Crystal  Symmetry  Case  measured  Theory  Calculated band gap [eV]
InAl3As4  Amm2  -  -  GW (G₀W₀@PBE)  1.74
WMoSe2Te2  No. 156  2 + 2 superlattice  -  DFT (PBE)  0.56
SnSSe  -  two-dimensional crystal, two layers, parallel, S over Se  -  HSE03  1.11
MgSn2I3Br3  P31m  1 + 1 superlattice  -  HSE06@PBE  2.22
cubic perovskite CdCsBr3  No. 221  -  CdCsBr3 (P63/mmc): optical gap 4.1 eV (experimental value quoted from earlier work)  TPSS  1.01
Fe-Pd-Ni-Pt compound FePdNiPt  No. 123  1 + 1 superlattice  -  DFT (PBEsol)  0.00
Ta-Ru-Rh-Co compound TaRuRhCo  No. 47  -  -  DFT (PBE)  0.00
GaSe (gallium selenide)  -  two-dimensional crystal, two layers, turned 180°, Se over a hollow  -  vdW-DF-cx  1.50
MoTiSe2S2  No. 156  4 + 4 superlattice  -  DFT-LDA  0.00
AlGaN2 (aluminum gallium nitride)  No. 156  1 + 1 superlattice  -  DFT (PBEsol)  2.84
TiS2 (titanium sulfide)  -  two-dimensional crystal  -  DFT (PBE)  0.00
Al2SbAs  P-4m2  1 + 1 superlattice  -  DFT-LDA  0.81